Relaxed structures from a DFT study of Co on Ge's site in GeTe (R3m)

They can include metastable forms and reference structures, such as a clean host or a free molecule. Learned potentials proposed many of the starting structures, and made any amorphous part.

A periodic cell (1 Co, 24 Ge and 25 Te atoms, charge +1, net moment 2 μB), relaxed in HSE06 with forces of up to 0.13 eV/Å left:
50
Lattice="0 0 -10.8076 10.4285 6.0209 -3.6025 0 -12.0418 -3.6025" pbc="T T T"
Ge 8.33 -4.839 -14.472
Ge 10.4 -1.184 -14.475
Te 0.025 -9.67 -13.043
Te 2.113 -6.027 -12.957
Te 4.204 -2.406 -12.952
Te 8.364 -2.393 -12.977
Te 6.275 1.228 -12.973
Te 8.416 4.856 -13.039
Te 6.282 -6.011 -12.945
Ge 4.162 -7.264 -10.864
Ge 10.406 3.606 -10.869
Ge 2.08 -3.61 -10.842
Ge 6.234 -3.625 -10.844
Ge 10.393 -3.647 -10.848
Ge 4.159 -0.035 -10.832
Ge 8.325 -0.01 -10.846
Ge 6.247 3.603 -10.829
Te 2.112 -8.424 -9.377
Te 0.028 -4.799 -9.353
Te 4.196 -4.799 -9.365
Te 2.068 -1.168 -9.442
Te 6.268 -1.183 -9.355
Te 8.417 -4.836 -9.306
Te 4.2 2.422 -9.342
Te 8.367 2.419 -9.343
Ge 4.177 -2.449 -7.27
Ge 2.065 1.188 -7.268
Ge 6.222 1.21 -7.261
Ge 2.064 -6.034 -7.24
Ge 6.239 -6.044 -7.241
Ge 8.345 -2.42 -7.239
Ge 10.409 1.186 -7.241
Ge 8.333 4.808 -7.247
Te 4.204 -7.227 -5.769
Te 2.113 -3.607 -5.772
Te 6.288 -3.603 -5.75
Te 0.026 0.011 -5.752
Te 4.192 0.014 -5.774
Te 8.373 0.007 -5.763
Te 6.275 3.619 -5.752
Te 0.022 -7.205 -5.748
Ge 4.12 2.375 -3.657
Co 10.412 6.011 -3.665
Ge 2.052 -8.428 -3.626
Ge 4.158 -4.833 -3.641
Ge 2.042 -1.223 -3.643
Ge 6.239 -1.222 -3.637
Ge 8.317 2.399 -3.639
Te 0.024 -2.343 -2.103
Te 2.017 1.161 -2.123

A periodic cell (1 Co, 24 Ge and 25 Te atoms, charge -3, net moment 2 μB), relaxed in HSE06 with forces of up to 0.12 eV/Å left:
50
Lattice="0 0 -10.8076 10.4285 6.0209 -3.6025 0 -12.0418 -3.6025" pbc="T T T"
Co 8.141 -4.713 -16.38
Ge 8.344 -4.899 -14.059
Te 0.091 -9.74 -12.919
Te 10.377 1.123 -12.88
Te 1.969 -6.114 -12.84
Te 6.181 -6.091 -12.838
Te 4.052 -2.465 -12.811
Te 8.28 -2.434 -12.843
Te 6.151 1.181 -12.776
Te 8.331 4.694 -12.824
Ge 0.044 -7.417 -11.231
Ge 8.565 0.027 -11.051
Ge 6.415 3.653 -11.082
Ge 6.327 -3.617 -10.981
Ge 4.36 0.007 -10.992
Ge 4.189 -7.287 -10.92
Ge 2.262 -3.655 -10.945
Te 8.469 -4.858 -9.634
Te 2.097 -8.443 -9.378
Te 4.174 -4.861 -9.308
Te 6.195 -1.283 -9.285
Te 4.12 2.343 -9.255
Te 8.28 2.309 -9.28
Te 2.009 -1.287 -9.237
Ge 4.115 -2.284 -7.681
Ge 0.134 -9.645 -7.488
Ge 8.398 -3.125 -7.502
Ge 0.09 -2.386 -7.524
Ge 2.179 1.211 -7.419
Ge 6.334 1.322 -7.4
Ge 8.36 4.611 -7.394
Ge 2.079 -6.083 -7.274
Ge 6.694 -5.555 -7.263
Te 0.012 -7.337 -5.803
Te 6.247 3.57 -5.763
Te 2.023 -10.861 -5.746
Te 0.006 -0.118 -5.668
Te 10.338 3.465 -5.694
Te 4.147 -7.257 -5.614
Te 1.981 -3.725 -5.575
Te 4.114 -0.061 -5.627
Te 8.216 -0.144 -5.612
Te 5.867 -3.574 -5.392
Ge 8.486 2.226 -3.989
Ge 2.275 -8.351 -3.855
Ge 0.092 -4.763 -3.811
Ge 6.37 -1.181 -3.813
Ge 2.255 -1.145 -3.78
Ge 4.142 -4.798 -3.68
Ge 4.071 2.333 -3.627

A periodic cell (1 Co, 24 Ge and 25 Te atoms, net moment 3 μB), relaxed in DD-RSH-CAM:
50
Lattice="0 0 -10.8076 10.4285 6.0209 -3.6025 0 -12.0418 -3.6025" pbc="T T T"
Ge 8.334 -4.862 -14.475
Ge 10.411 -1.183 -14.478
Te 0.053 -9.62 -13.011
Te 2.136 -6.02 -12.953
Te 8.393 4.837 -12.986
Te 6.291 -6.021 -12.934
Te 4.224 -2.408 -12.931
Te 8.386 -2.414 -12.949
Te 6.289 1.207 -12.943
Ge 4.174 -7.255 -10.865
Ge 2.082 -3.595 -10.867
Ge 6.237 -3.606 -10.868
Ge 4.174 -0.017 -10.88
Ge 8.335 -0.007 -10.884
Ge 6.254 3.6 -10.859
Ge 10.394 3.608 -10.876
Te 2.107 -1.163 -9.428
Te 6.284 -1.179 -9.355
Te 2.12 -8.425 -9.326
Te 0.041 -4.804 -9.337
Te 4.206 -4.799 -9.34
Te 8.432 -4.83 -9.307
Te 4.21 2.418 -9.33
Te 8.371 2.411 -9.335
Ge 0.003 -9.636 -7.268
Ge 2.084 -6.024 -7.261
Ge 6.24 -6.042 -7.251
Ge 4.189 -2.445 -7.267
Ge 8.357 -2.415 -7.26
Ge 2.091 1.196 -7.264
Ge 6.234 1.212 -7.268
Ge 8.35 4.814 -7.284
Co 10.408 -5.999 -7.248
Te 0.04 -7.211 -5.734
Te 4.201 -7.219 -5.742
Te 2.115 -3.6 -5.741
Te 6.294 -3.596 -5.736
Te 0.035 0.003 -5.738
Te 4.204 0.009 -5.725
Te 8.382 0.012 -5.731
Te 6.298 3.625 -5.729
Ge 2.08 -8.418 -3.672
Ge 0.008 -4.829 -3.654
Ge 4.174 -4.837 -3.676
Ge 2.091 -1.22 -3.673
Ge 6.274 -1.219 -3.656
Ge 4.162 2.395 -3.694
Ge 8.321 2.393 -3.644
Te 0.046 -2.369 -2.121
Te 2.074 1.182 -2.13

A periodic cell (1 Co, 24 Ge and 25 Te atoms, charge -2, net moment 1 μB), relaxed in DD-RSH-CAM:
50
Lattice="0 0 -10.8076 10.4285 6.0209 -3.6025 0 -12.0418 -3.6025" pbc="T T T"
Ge 10.384 -1.318 -14.6
Ge 8.181 -4.746 -14.534
Te 0.018 -9.478 -12.992
Te 2.118 -6.023 -12.96
Te 6.223 -6.031 -12.888
Te 4.16 -2.394 -12.941
Te 8.335 -2.411 -12.936
Te 6.264 1.211 -12.942
Te 8.262 4.771 -12.947
Te 10.356 -6.061 -12.801
Ge 2.066 -3.629 -10.988
Ge 4.199 0.001 -10.999
Ge 6.38 3.683 -11.018
Ge 4.223 -7.227 -10.948
Ge 6.292 -3.654 -10.899
Ge 8.323 0.001 -10.91
Ge 10.41 3.437 -10.932
Te 2.229 -1.266 -9.39
Te 6.271 -1.175 -9.358
Te 2.083 -8.419 -9.327
Te 0.035 -4.781 -9.332
Te 4.159 -4.837 -9.324
Te 8.318 -4.806 -9.347
Te 4.122 2.38 -9.285
Te 8.318 2.385 -9.286
Co 0.089 0.051 -8.4
Ge 6.216 -6.001 -7.359
Ge 4.051 -2.39 -7.396
Ge 8.319 -2.419 -7.386
Ge 0 -9.648 -7.334
Ge 2.095 -6.014 -7.338
Ge 6.282 1.249 -7.345
Ge 2.336 1.348 -7.321
Ge 10.41 1.254 -7.297
Ge 8.344 4.816 -7.346
Te 0.006 -7.242 -5.736
Te 4.18 -7.222 -5.737
Te 2.08 -3.617 -5.731
Te 6.305 -3.6 -5.73
Te 4.179 -0.006 -5.724
Te 8.319 0 -5.722
Te 6.263 3.617 -5.688
Te 10.425 3.586 -5.745
Ge 2.102 -8.407 -3.793
Ge 8.339 2.362 -3.757
Ge 4.163 -4.835 -3.705
Ge 2.073 -1.198 -3.732
Ge 6.269 -1.201 -3.736
Ge 4.118 2.377 -3.71
Te 2.077 1.199 -2.123

A periodic cell (1 Co, 24 Ge and 25 Te atoms, charge -3), relaxed in DD-RSH-CAM:
50
Lattice="0 0 -10.8076 10.4285 6.0209 -3.6025 0 -12.0418 -3.6025" pbc="T T T"
Co 8.12 -4.794 -16.43
Ge 8.344 -4.87 -14.081
Te 0.084 -9.731 -12.881
Te 8.368 4.67 -12.853
Te 1.997 -6.104 -12.826
Te 6.2 -6.079 -12.838
Te 4.068 -2.46 -12.807
Te 8.296 -2.417 -12.842
Te 10.397 1.139 -12.842
Te 6.17 1.182 -12.778
Ge 0.023 -7.418 -11.22
Ge 6.401 3.633 -11.114
Ge 2.234 -3.671 -10.974
Ge 6.307 -3.628 -10.979
Ge 4.353 -0.016 -10.993
Ge 8.518 0.021 -11.02
Ge 4.171 -7.308 -10.913
Te 8.446 -4.847 -9.587
Te 2.087 -8.442 -9.336
Te 4.179 -4.854 -9.287
Te 6.219 -1.279 -9.257
Te 8.296 2.324 -9.266
Te 2.015 -1.269 -9.228
Te 4.138 2.349 -9.247
Te 10.423 5.932 -9.249
Ge 4.115 -2.317 -7.644
Ge 0.123 -9.648 -7.469
Ge 0.073 -2.407 -7.529
Ge 2.175 1.184 -7.471
Ge 6.702 -5.617 -7.357
Ge 8.396 -3.047 -7.444
Ge 6.321 1.311 -7.397
Ge 8.367 4.658 -7.418
Ge 2.051 -6.093 -7.313
Te 0.01 -7.333 -5.762
Te 2.037 -10.85 -5.734
Te 10.357 3.495 -5.682
Te 6.264 3.586 -5.723
Te 4.161 -7.241 -5.61
Te 2.005 -3.698 -5.578
Te 8.234 -0.156 -5.634
Te 4.115 -0.039 -5.62
Te 5.893 -3.557 -5.416
Ge 8.483 2.241 -3.98
Ge 2.268 -8.364 -3.887
Ge 0.087 -4.765 -3.798
Ge 2.236 -1.178 -3.777
Ge 6.349 -1.198 -3.828
Ge 4.124 -4.815 -3.728
Ge 4.074 2.324 -3.696

A periodic cell (1 Co, 24 Ge and 25 Te atoms, charge -3, net moment 2 μB), relaxed in DD-RSH-CAM:
50
Lattice="0 0 -10.8076 10.4285 6.0209 -3.6025 0 -12.0418 -3.6025" pbc="T T T"
Ge 10.402 -1.287 -14.678
Ge 6.247 -8.424 -14.601
Ge 8.307 -4.834 -14.415
Te 4.196 -2.477 -12.857
Te 2.099 -6.118 -12.782
Te 6.271 -6.092 -12.793
Te 8.362 -2.481 -12.772
Te 6.308 1.149 -12.805
Te 8.439 4.703 -12.799
Te 0.159 -9.67 -12.727
Ge 4.215 0.023 -11.139
Ge 4.115 -7.284 -11.02
Ge 2.009 -3.609 -11
Ge 6.266 -3.639 -11.001
Ge 10.408 -3.621 -11.016
Ge 8.329 -0.006 -10.973
Te 8.368 -4.891 -9.431
Te 2.133 -8.483 -9.222
Te 0.066 -4.855 -9.212
Te 4.189 -4.908 -9.215
Te 2.188 -1.3 -9.161
Te 6.31 -1.256 -9.227
Te 4.214 2.33 -9.24
Te 8.387 2.313 -9.224
Ge 2.053 -6.027 -7.473
Ge 0.113 -2.413 -7.498
Ge 8.358 -2.165 -7.517
Ge 6.279 1.236 -7.5
Ge 6.006 -6.142 -7.44
Ge 4.094 -2.456 -7.424
Ge 8.297 4.741 -7.38
Ge 2.068 1.124 -7.333
Co 8.436 -4.799 -6.72
Te 0.014 -7.313 -5.621
Te 4.173 -7.315 -5.579
Te 2.139 -3.694 -5.609
Te 0.08 -0.08 -5.617
Te 4.242 -0.088 -5.591
Te 8.369 -0.081 -5.625
Te 6.34 3.581 -5.617
Te 6.225 -3.692 -5.468
Ge 2.044 -8.436 -3.796
Ge 4.146 -4.874 -3.809
Ge 2.165 -1.244 -3.826
Ge 6.228 -1.228 -3.778
Ge 8.39 2.467 -3.846
Ge 0 -4.772 -3.739
Ge 4.036 2.288 -3.73
Te 0.042 -2.507 -2.051
Te 2.124 1.123 -2.032

A periodic cell (1 Co, 24 Ge and 25 Te atoms, charge -2, net moment 1 μB), relaxed in DD-RSH-CAM with forces of up to 0.12 eV/Å left:
50
Lattice="0 0 -10.8076 10.4285 6.0209 -3.6025 0 -12.0418 -3.6025" pbc="T T T"
Ge 10.38 -1.337 -14.648
Ge 8.142 -4.723 -14.527
Te 0.044 -9.511 -12.967
Te 8.255 4.761 -12.978
Te 2.098 -6.036 -12.922
Te 6.231 -6.019 -12.912
Te 4.167 -2.401 -12.924
Te 8.317 -2.424 -12.916
Te 6.261 1.209 -12.913
Ge 4.247 0.024 -11.01
Ge 6.36 3.655 -11.018
Ge 4.188 -7.256 -10.913
Ge 2.049 -3.636 -10.936
Ge 6.293 -3.632 -10.92
Ge 8.323 -0.013 -10.894
Ge 10.423 3.388 -10.927
Te 2.232 -1.246 -9.372
Te 2.079 -8.425 -9.327
Te 0.021 -4.801 -9.306
Te 4.147 -4.829 -9.308
Te 8.303 -4.827 -9.347
Te 6.261 -1.196 -9.321
Te 4.153 2.392 -9.292
Te 8.341 2.378 -9.31
Te 10.392 5.996 -9.175
Co 0.046 0.007 -8.375
Ge 6.244 -5.988 -7.371
Ge 4.046 -2.39 -7.439
Ge 8.334 -2.41 -7.365
Ge 8.37 4.825 -7.358
Ge 0.005 -9.656 -7.32
Ge 2.112 -5.996 -7.324
Ge 6.248 1.234 -7.305
Ge 10.422 1.217 -7.307
Ge 2.326 1.337 -7.331
Te 0.004 -7.242 -5.712
Te 4.181 -7.226 -5.714
Te 2.077 -3.623 -5.718
Te 6.281 -3.6 -5.701
Te 4.18 -0.004 -5.727
Te 8.333 -0.016 -5.724
Te 6.264 3.611 -5.679
Te 10.406 3.57 -5.738
Ge 2.141 -8.384 -3.791
Ge 8.356 2.379 -3.774
Ge 4.16 -4.84 -3.707
Ge 2.059 -1.198 -3.713
Ge 6.248 -1.23 -3.695
Ge 4.14 2.38 -3.704
Te 2.083 1.197 -2.121

A periodic cell (1 Co, 24 Ge and 25 Te atoms, charge +1), relaxed in DD-RSH-CAM:
50
Lattice="0 0 -10.8076 10.4285 6.0209 -3.6025 0 -12.0418 -3.6025" pbc="T T T"
Te 8.545 -7.103 -16.711
Ge 8.344 -4.846 -14.462
Ge 10.392 -1.177 -14.435
Te 0.047 -9.833 -13.171
Te 6.309 1.228 -12.951
Te 2.105 -6.062 -12.95
Te 6.285 -6.022 -12.924
Te 4.217 -2.417 -12.907
Te 8.37 -2.408 -12.911
Ge 2.04 -3.611 -10.886
Ge 6.144 -3.57 -10.897
Ge 4.143 -0.001 -10.894
Ge 8.293 -0.01 -10.873
Ge 10.397 3.622 -10.866
Ge 4.15 -7.251 -10.85
Ge 10.389 -3.628 -10.847
Ge 6.249 3.605 -10.831
Te 1.931 -1.075 -9.575
Te 2.116 -8.431 -9.297
Te 0.022 -4.822 -9.338
Te 4.187 -4.779 -9.318
Te 6.237 -1.181 -9.346
Te 4.219 2.43 -9.317
Te 8.358 2.429 -9.315
Te 8.482 -4.882 -9.221
Co 10.411 -6.025 -7.513
Ge 6.254 -6.024 -7.28
Ge 8.33 -2.474 -7.275
Ge 10.42 1.099 -7.278
Ge 8.316 4.792 -7.272
Ge 2.087 -6.013 -7.237
Ge 4.166 -2.462 -7.233
Ge 2.075 1.191 -7.248
Ge 6.219 1.19 -7.25
Te 2.013 -10.876 -5.689
Te 0.029 -7.178 -5.697
Te 4.213 -7.207 -5.737
Te 2.096 -3.59 -5.701
Te 6.262 -3.603 -5.737
Te 0.029 0.008 -5.711
Te 4.177 0.023 -5.692
Te 8.394 -0.015 -5.726
Te 6.267 3.609 -5.717
Ge 2.084 -8.464 -3.693
Ge 4.141 -4.868 -3.67
Ge 4.165 2.405 -3.694
Ge 8.355 2.405 -3.691
Ge 2.055 -1.224 -3.645
Ge 6.257 -1.218 -3.635
Te 0.018 -2.255 -2.003

A periodic cell (1 Co, 24 Ge and 25 Te atoms, charge +1, net moment 2 μB), relaxed in DD-RSH-CAM:
50
Lattice="0 0 -10.8076 10.4285 6.0209 -3.6025 0 -12.0418 -3.6025" pbc="T T T"
Ge 8.317 -4.847 -14.482
Ge 10.388 -1.192 -14.49
Te 0.031 -9.651 -12.996
Te 6.282 1.229 -12.953
Te 8.418 4.857 -12.981
Te 2.115 -6.026 -12.942
Te 6.284 -6.011 -12.923
Te 4.204 -2.398 -12.932
Te 8.369 -2.396 -12.95
Ge 4.157 -7.267 -10.874
Ge 2.073 -3.605 -10.855
Ge 6.209 -3.61 -10.886
Ge 10.387 -3.647 -10.88
Ge 8.316 -0.016 -10.87
Ge 10.393 3.6 -10.877
Ge 4.152 -0.039 -10.848
Ge 6.25 3.606 -10.846
Te 4.204 -4.8 -9.351
Te 2.088 -1.175 -9.395
Te 2.108 -8.423 -9.345
Te 0.034 -4.797 -9.334
Te 8.405 -4.821 -9.308
Te 6.27 -1.182 -9.339
Te 4.197 2.42 -9.321
Te 8.367 2.421 -9.32
Ge 2.069 -6.037 -7.253
Ge 4.163 -2.454 -7.285
Ge 8.346 -2.43 -7.254
Ge 2.062 1.186 -7.272
Ge 6.217 1.208 -7.271
Ge 10.409 1.158 -7.281
Ge 8.332 4.806 -7.277
Ge 6.244 -6.042 -7.244
Te 0.029 -7.208 -5.727
Te 4.208 -7.221 -5.748
Te 2.112 -3.601 -5.745
Te 6.294 -3.599 -5.732
Te 0.022 0.009 -5.732
Te 4.191 0.011 -5.742
Te 8.376 0.014 -5.749
Te 6.285 3.624 -5.723
Co 10.426 6.017 -3.772
Ge 4.148 -4.838 -3.665
Ge 2.038 -1.227 -3.676
Ge 4.144 2.389 -3.703
Ge 2.046 -8.433 -3.642
Ge 6.239 -1.216 -3.65
Ge 8.321 2.402 -3.643
Te 0.03 -2.358 -2.104
Te 2.029 1.169 -2.121

A periodic cell (1 Co, 24 Ge and 25 Te atoms, charge -3, net moment 2 μB), relaxed in DD-RSH-CAM with forces of up to 0.12 eV/Å left:
50
Lattice="0 0 -10.8076 10.4285 6.0209 -3.6025 0 -12.0418 -3.6025" pbc="T T T"
Ge 10.418 -1.275 -14.654
Ge 8.337 -4.814 -14.432
Te 4.17 -2.489 -12.863
Te 2.078 -6.119 -12.804
Te 6.263 -6.101 -12.826
Te 8.34 -2.481 -12.802
Te 6.276 1.136 -12.837
Te 8.411 4.672 -12.823
Te 0.142 -9.665 -12.734
Ge 4.24 0.024 -11.091
Ge 4.18 -7.274 -10.991
Ge 2.026 -3.572 -10.973
Ge 6.287 -3.624 -10.976
Ge 8.359 0.013 -10.983
Ge 6.276 3.605 -10.956
Te 8.359 -4.904 -9.419
Te 6.284 -1.265 -9.252
Te 10.421 -1.29 -9.254
Te 4.188 2.326 -9.262
Te 2.111 -8.485 -9.247
Te 0.038 -4.873 -9.219
Te 4.166 -4.905 -9.229
Te 2.162 -1.292 -9.188
Te 8.358 2.312 -9.248
Ge 0.118 -2.399 -7.482
Ge 8.361 -2.184 -7.511
Ge 6.293 1.238 -7.464
Ge 0.021 -9.641 -7.385
Ge 5.999 -6.141 -7.412
Ge 2.099 -6 -7.41
Ge 4.105 -2.428 -7.44
Ge 8.319 4.735 -7.372
Ge 2.086 1.157 -7.307
Co 8.443 -4.83 -6.685
Te 0.052 -0.086 -5.652
Te 6.318 3.562 -5.651
Te 4.137 -7.322 -5.601
Te 2.118 -3.701 -5.631
Te 4.221 -0.096 -5.617
Te 8.345 -0.079 -5.643
Te 6.188 -3.695 -5.53
Ge 2.068 -8.411 -3.757
Ge 4.17 -4.857 -3.794
Ge 2.183 -1.218 -3.796
Ge 6.255 -1.241 -3.764
Ge 8.436 2.433 -3.793
Ge 0.05 -4.787 -3.718
Ge 4.047 2.297 -3.716
Te 0.026 -2.513 -2.073
Te 2.099 1.11 -2.064

A periodic cell (25 Ge and 25 Te atoms), relaxed in HSE06:
50
Lattice="0 0 -10.8076 10.4285 6.0209 -3.6025 0 -12.0418 -3.6025" pbc="T T T"
Ge 6.255 -8.428 -14.465
Ge 8.347 -4.806 -14.478
Te 0.039 -9.606 -12.974
Te 4.201 -9.615 -12.982
Te 2.12 -5.998 -12.981
Te 6.282 -5.997 -12.98
Te 4.2 -2.394 -12.975
Te 8.371 -2.387 -12.976
Te 6.287 1.221 -12.976
Te 8.377 4.831 -12.98
Ge 0.011 -7.218 -10.866
Ge 4.179 -7.22 -10.871
Ge 2.088 -3.607 -10.868
Ge 6.265 -3.606 -10.869
Ge 4.183 0.006 -10.88
Ge 8.347 0.006 -10.87
Te 2.122 -8.409 -9.37
Te 0.025 -4.804 -9.369
Te 4.201 -4.796 -9.374
Te 8.375 -4.795 -9.376
Te 2.115 -1.186 -9.373
Te 6.292 -1.182 -9.384
Te 8.373 2.426 -9.371
Ge 0.009 -9.624 -7.266
Ge 2.087 -6.02 -7.266
Ge 6.257 -6.017 -7.264
Ge 0.004 -2.406 -7.27
Ge 4.17 -2.396 -7.276
Ge 8.344 -2.408 -7.266
Ge 2.086 1.202 -7.257
Ge 6.263 1.211 -7.273
Ge 10.424 1.21 -7.262
Ge 8.346 4.817 -7.259
Te 0.027 -7.208 -5.765
Te 4.198 -7.208 -5.772
Te 2.105 -3.599 -5.767
Te 6.287 -3.593 -5.772
Te 0.03 0.017 -5.771
Te 4.194 0.01 -5.765
Te 8.372 0.021 -5.774
Te 6.286 3.623 -5.766
Ge 0.003 -12.037 -3.657
Ge 2.092 -8.418 -3.664
Ge 4.176 -4.814 -3.671
Ge 2.102 -1.194 -3.673
Ge 6.269 -1.189 -3.67
Ge 4.173 2.405 -3.661
Ge 8.35 2.41 -3.664
Te 0.025 -2.391 -2.159
Te 2.119 1.223 -2.17

A periodic cell (25 Ge and 25 Te atoms), relaxed in DD-RSH-CAM:
50
Lattice="0 0 -10.8076 10.4285 6.0209 -3.6025 0 -12.0418 -3.6025" pbc="T T T"
Te 8.352 -7.192 -16.629
Ge 6.237 -8.418 -14.548
Ge 8.331 -4.804 -14.55
Ge 10.407 -1.193 -14.543
Te 0.009 -9.601 -13.024
Te 4.182 -9.602 -13.026
Te 2.096 -5.989 -13.023
Te 6.269 -5.987 -13.022
Te 4.184 -2.379 -13.021
Te 8.354 -2.378 -13.022
Te 6.268 1.236 -13.025
Ge 4.157 -7.214 -10.951
Ge 10.414 -3.6 -10.951
Ge 2.069 -10.823 -10.944
Ge 8.324 -7.213 -10.942
Ge 2.069 -3.597 -10.948
Ge 6.237 -3.603 -10.943
Ge 4.156 0.006 -10.944
Ge 8.326 0.017 -10.948
Ge 10.413 3.622 -10.947
Te 0.015 -12.012 -9.426
Te 2.099 -8.4 -9.421
Te 6.271 -8.399 -9.423
Te 0.008 -4.785 -9.421
Te 4.186 -4.786 -9.425
Te 8.358 -4.785 -9.424
Te 2.097 -1.171 -9.425
Te 6.269 -1.172 -9.424
Te 8.356 2.44 -9.423
Ge 4.154 -2.387 -7.35
Ge 4.15 -9.618 -7.339
Ge 2.068 -6.008 -7.342
Ge 6.245 -6.01 -7.349
Ge 10.405 -6.011 -7.343
Ge 8.334 -2.399 -7.346
Ge 6.24 1.21 -7.341
Ge 10.418 1.217 -7.347
Te 2.094 -10.805 -5.816
Te 0.018 -7.192 -5.825
Te 4.182 -7.189 -5.819
Te 2.1 -3.579 -5.82
Te 6.258 -3.584 -5.817
Te 4.184 0.034 -5.82
Te 8.355 0.031 -5.817
Ge 2.07 -8.416 -3.746
Ge 4.15 -4.814 -3.734
Ge 2.066 -1.198 -3.736
Ge 6.243 -1.192 -3.743
Ge 8.318 2.418 -3.735
Te 0.012 -2.373 -2.215

A periodic cell (1 Co, 24 Ge and 25 Te atoms, charge -1, net moment 2 μB), relaxed in DD-RSH-CAM:
50
Lattice="0 0 -10.8076 10.4285 6.0209 -3.6025 0 -12.0418 -3.6025" pbc="T T T"
Ge 8.315 -4.865 -14.504
Ge 10.401 -1.211 -14.503
Te 0.035 -9.647 -13.003
Te 2.11 -6.012 -12.95
Te 6.266 -6.017 -12.951
Te 4.185 -2.399 -12.95
Te 8.359 -2.423 -12.971
Te 8.398 4.846 -12.998
Te 6.258 1.21 -12.945
Ge 4.163 -7.261 -10.87
Ge 10.417 -3.629 -10.876
Ge 4.16 -0.045 -10.854
Ge 8.332 -0.008 -10.882
Ge 6.254 3.608 -10.877
Ge 10.378 3.609 -10.901
Ge 2.096 -3.59 -10.836
Ge 6.275 -3.631 -10.844
Co 0 -0.002 -10.771
Te 2.095 -1.173 -9.402
Te 8.353 2.409 -9.35
Te 2.099 -8.43 -9.349
Te 0.024 -4.812 -9.343
Te 4.198 -4.809 -9.332
Te 8.394 -4.819 -9.322
Te 6.278 -1.192 -9.347
Te 4.191 2.414 -9.339
Ge 2.072 -6.025 -7.266
Ge 4.155 -2.433 -7.296
Ge 2.072 1.191 -7.284
Ge 6.225 1.208 -7.268
Ge 8.35 4.817 -7.27
Ge 6.242 -6.064 -7.225
Ge 8.37 -2.413 -7.233
Ge 10.423 1.222 -7.242
Te 2.085 -3.6 -5.765
Te 0.009 0.004 -5.763
Te 0.019 -7.224 -5.744
Te 4.18 -7.231 -5.74
Te 6.276 -3.6 -5.742
Te 4.182 0.008 -5.744
Te 8.363 0.018 -5.729
Te 6.284 3.622 -5.734
Ge 4.165 -4.829 -3.677
Ge 2.068 -1.211 -3.671
Ge 6.252 -1.221 -3.663
Ge 4.124 2.378 -3.67
Ge 2.047 -8.421 -3.646
Ge 8.303 2.412 -3.621
Te 0.026 -2.371 -2.121
Te 2.043 1.178 -2.125

A periodic cell (1 Co, 24 Ge and 25 Te atoms, charge -1, net moment 4 μB), relaxed in DD-RSH-CAM:
50
Lattice="0 0 -10.8076 10.4285 6.0209 -3.6025 0 -12.0418 -3.6025" pbc="T T T"
Ge 8.329 -4.845 -14.502
Ge 10.4 -1.224 -14.498
Te 0.03 -9.646 -12.995
Te 2.103 -5.995 -12.954
Te 6.273 -6.01 -12.952
Te 8.355 -2.412 -12.954
Te 8.356 4.821 -12.973
Te 4.212 -2.413 -12.934
Te 6.26 1.213 -12.948
Ge 4.158 -7.253 -10.879
Ge 2.079 -3.608 -10.863
Ge 10.417 -3.615 -10.853
Ge 4.177 -0.031 -10.868
Ge 8.328 -0.013 -10.891
Ge 6.252 3.606 -10.888
Ge 10.4 3.609 -10.899
Ge 6.286 -3.662 -10.844
Te 2.092 -1.177 -9.392
Te 6.291 -1.208 -9.352
Te 2.107 -8.429 -9.342
Te 0.026 -4.819 -9.35
Te 4.196 -4.812 -9.34
Te 8.432 -4.847 -9.271
Te 4.192 2.416 -9.339
Te 8.363 2.411 -9.349
Ge 2.073 -6.029 -7.269
Ge 6.235 -6.042 -7.263
Ge 4.143 -2.428 -7.293
Ge 8.346 -2.421 -7.261
Ge 2.072 1.192 -7.274
Ge 6.23 1.2 -7.276
Ge 8.323 4.802 -7.253
Ge 10.403 1.248 -7.241
Te 0.019 -7.194 -5.73
Te 4.183 -7.232 -5.743
Te 2.092 -3.606 -5.749
Te 6.271 -3.594 -5.748
Te 0.014 0.005 -5.74
Te 4.186 0.013 -5.74
Te 8.362 0.014 -5.737
Te 6.262 3.611 -5.723
Ge 2.066 -8.414 -3.662
Ge 4.156 -4.829 -3.686
Ge 6.248 -1.217 -3.666
Ge 4.118 2.374 -3.668
Ge 8.318 2.394 -3.661
Co 10.423 6.014 -3.682
Ge 2.082 -1.219 -3.648
Te 0.021 -2.322 -2.068
Te 2.039 1.174 -2.095
